Calculated properties

wurtzite ZnO in P63mc, on the r2SCAN structure; r²SCAN with independent particles and G0W0's gap, at 589 nm; index of refraction (n) 1.99; birefringence Δn 0.00787; vs measured: refractive index 2 (zincite), size of the birefringence 0.016 (zincite, at 589 nm, uniaxial positive)
praseodymium aluminate in R-3c; B3LYP (remark: of the electrons alone, at long wavelengths); index of refraction (n) 2.01; birefringence Δn 0.0219
rock-salt cesium fluoride, on the r2SCAN structure; HSE06 (remark: on the structure from r²SCAN, of the electrons alone, at long wavelengths); index of refraction (n) 1.49; birefringence Δn 0.000; vs measured: refractive index 1.48 (emission peak 390 nm)
niningerite (magnesium sulfide); RPBE (remark: of the electrons alone, at long wavelengths); index of refraction (n) 2.30; birefringence Δn 0.000; vs measured: refractive index 2.271 (B1, at 589 nm)
aragonite CaCO3 in Pnma; PBE+D3 (remark: of the electrons alone, at long wavelengths); index of refraction (n) 1.70; birefringence Δn 0.176; vs measured: refractive index 1.633 (aragonite, single crystal, at 589 nm, mean of principal indices), size of the birefringence 0.155 (aragonite, at 589 nm, biaxial, gamma minus alpha)
celestine (strontium sulfate) in Pnma; PBEsol (remark: of the electrons alone, at long wavelengths); index of refraction (n) 1.69; birefringence Δn 0.0129; vs measured: refractive index 1.62 (celestite, at 589 nm, single value), size of the birefringence 0.009 (celestite, single crystal, at 589 nm)
spinel ZnGa2O4 in Fd-3m; B3LYP (remark: of the electrons alone, at long wavelengths); index of refraction (n) 1.92; birefringence Δn 0.000; vs measured: refractive index 2.074 (spinel, single crystal, at 300 nm, ellipsometry)
spinel cadmium indium sulfide; HSEsol (remark: of the electrons alone, at long wavelengths); index of refraction (n) 2.48; birefringence Δn 0.000; vs measured: refractive index 2.55
BaCuB2O5 in C2; LDA (remark: of the electrons alone, at long wavelengths); index of refraction (n) 2.11; birefringence Δn 0.602
orthoferrite ytterbium ferrite in Pnma; B3LYP (remark: of the electrons alone, at long wavelengths); index of refraction (n) 2.32; birefringence Δn 0.0466; vs measured: size of the birefringence 0.042 (orthorhombic perovskite, at 633 nm)
CdCl2-type CoCl2 in R-3m; HSEsol (remark: of the electrons alone, at long wavelengths); index of refraction (n) 1.80; birefringence Δn 0.259; vs measured: refractive index 1.51 (at 630 nm)
bismuth telluroiodide in P3m1; LDA (remark: of the electrons alone, at long wavelengths); index of refraction (n) 3.79; birefringence Δn 0.639
zinc chromite in Fd-3m; LDA (remark: of the electrons alone, at long wavelengths); index of refraction (n) 2.68; birefringence Δn 0.000
orthorhombic copper germanate, on the r2SCAN+U+rVV10 structure; HSE06 (remark: on the structure from r²SCAN+U+rVV10, of the electrons alone, at long wavelengths); index of refraction (n) 1.87; birefringence Δn 0.148
gallium phosphide; RPBE (remark: of the electrons alone, at long wavelengths); index of refraction (n) 3.25; birefringence Δn 0.000; vs measured: refractive index 3.37 (sphalerite)
Ag6Mo10O33 in P-1; LDA (remark: it relaxed far from the starting structure; of the electrons alone, at long wavelengths); index of refraction (n) 2.50; birefringence Δn 0.448